Formula	Symmetry	Case	Method	Remark	Result	observed
rhombohedral MgZnO2	R-3m, no. 166	-2.25% [0001] uniaxial strain	GGA-PBEsol	-	static dielectric constant ε0 15	-
cubic KLaHf2O6	Fm-3m, no. 225	at a pressure of 3 GPa	r2SCAN+D3(BJ)	-	mean atomic volume 14 Å³ per atom	-
Cs2FCl	R-3m	+2.4% biaxial strain in the (0001) plane, other dimensions held	GGA-PBE	-	computed bandgap energy 4.9 eV	-
hexagonal CdS	P6_3mc, no. 186	-	r²SCAN	without LO-TO splitting	maximum zone-center phonon frequency (no LO-TO splitting) 296 cm⁻¹	CdS (F-43m): highest zone-centre phonon 246 cm⁻¹ (film, 4.1 nm, 100 K, in situ resonant Raman)
cubic Laves phase YIr2	-	-	r²SCAN	-	mean atomic volume 18 Å³ per atom	volume 17.58 Å³/atom (diffraction)
rock-salt ZrN	Fm-3m	-	r²SCAN	-	mean atomic volume 12 Å³ per atom	volume 11.99 Å³/atom (diffraction)
cubic Si3P4	I-43d, no. 220	-	GGA-PBE	-	ρ_calc 2.619 g/cm3; mean NN distance 2.277 Å; cell parameter a 8.082 Å; average distance from the P site to its 3 nearest neighbors 2.277 Å	-
wurtzite GaSb	-	under biaxial strain of +3.6% in the (0001) plane, other dimensions fixed	PET-MAD-S 1.6+D3(BJ) (machine-learned potential)	-	energy relative to the unstrained structure 27.92 meV atom⁻¹; average in-plane stress (tensile positive) 4.046 GPa	-
orthorhombic MnP	-	+1.5% [010] uniaxial strain	GGA-PBE	-	longest center-to-vertex distance in the P coordination polyhedron 2.645 Å; strain averaged over the two transverse directions -0.320 %	-
monoclinic AgAlS2	Pm, no. 6	-	GGA-PBE	doubtful: it includes the strain energy of another functional's geometry	ΔHf -0.3 eV atom⁻¹	-
trigonal LiCrOS	P3m1, no. 156	-	HSE06	not the ground state	net magnetic moment μ 0.8 μ_B/atom	-
hexagonal Pd6Ge2Si	P-62c, no. 190	-	r²SCAN	-	N(E) within ~0.4 eV of EF 0.224 states/eV per atom	-
tetragonal PdPb2	I4/mcm, no. 140	under biaxial strain of +4.5% in the (001) plane, other dimensions fixed	LDA	-	N(E) within ~0.2 eV of EF 0.565 states/eV per atom	-
hexagonal close-packed Zr	-	-	RPBE	without LO-TO splitting	maximum zone-center phonon frequency (no LO-TO splitting) 149 cm⁻¹	-
monoclinic CsNaGe2Br6	Pm, no. 6	-	r²SCAN	-	average distance from the Na site to its 10 nearest neighbors 3.634 Å	-
TaWCo6	P4/mmm	+0.8% biaxial strain in the (001) plane	CHGNet 0.3.0 (machine-learned potential)	-	energy relative to the unstrained structure 0.782 meV atom⁻¹; average in-plane stress (tensile positive) 1.201 GPa	-
Mn5Fe5Si6	Amm2	-	GGA-PBE	-	cell parameter a 4.692 Å; lattice parameter b 11.70 Å; lattice parameter c 6.912 Å	-
trigonal Ga3P2As	P3m1, no. 156	+0.75% [0001] uniaxial strain	HSE06@PBE	-	computed bandgap energy 2.0 eV	-
wurtzite InN	-	-	PBE0	-	computed bandgap energy 1.1 eV	band gap 0.7 eV (photoluminescence)
orthorhombic VNiP	Pnma, no. 62	-	GGA-PBE	-	net magnetic moment μ 0.0 μ_B/atom	-
zinc blende FeO	-	in the ZnO lattice	HSE06	-	net magnetic moment μ 2.0 μ_B/atom	-
monoclinic Pd2CoNiO4	P2/m, no. 10	-1.5% [001] uniaxial strain	GGA-PBEsol	-	mean atomic volume 10 Å³ per atom	-
Sn7Si	P3m1	-1.5% biaxial strain in the (0001) plane	SevenNet-0 (machine-learned potential)	-	mean atomic volume 34 Å³ per atom	-
orthorhombic CaZn2S2Te	Imm2, no. 44	-	PBEsol+D3	-	computed bandgap energy 0.5 eV	-
Na6CS	P-6m2	-	LDA	-	computed bandgap energy 0.0 eV	-
In3Al2P5	I-4m2	-1% biaxial strain in the (001) plane	GGA-PBEsol	-	cell parameter a 3.998 Å; lattice parameter c 28.87 Å; ρ_calc 3.981 g/cm3; mean NN distance 2.451 Å; d_min(P–first shell) 2.383 Å; longest center-to-vertex distance in the P coordination polyhedron 2.526 Å	-
cubic Ti3Ag	Pm-3m, no. 221	under biaxial strain of +2% in the (001) plane, other dimensions fixed	GGA-PBEsol	doubtful: differences from other cells or methods may come from unequal k-meshes, smearings or other settings	maximum local spin moment 0.001 μB	-
monoclinic In4N3Cl3	Cm, no. 8	biaxially strained by -0.5% in the (001) plane	GGA-PBE	-	energy relative to the unstrained structure 0.225 meV atom⁻¹; average in-plane stress (tensile positive) -0.329 GPa	-
NaSn2	Fd-3m	-	GGA-PBEsol	-	computed bandgap energy 0.0 eV	-
trigonal Sn2SSe3	P-3m1, no. 164	P-3m1-ordered, unlike-pair fraction 12%	PBE+D3	doubtful: it includes the strain energy of another functional's geometry	ΔHf -0.3 eV atom⁻¹	-
orthorhombic GaAl2P2As	Imm2, no. 44	+1.5% shear, axes [001] and [100]	PBE0@PBE	-	computed minimum direct band gap 2.888 eV	-
monoclinic CdGa2Se4	C2, no. 5	-	GGA-PBE	-	computed bandgap energy 1.5 eV	CdGa2Se4 (defect chalcopyrite, I-4): band gap 2.43 eV (298 K)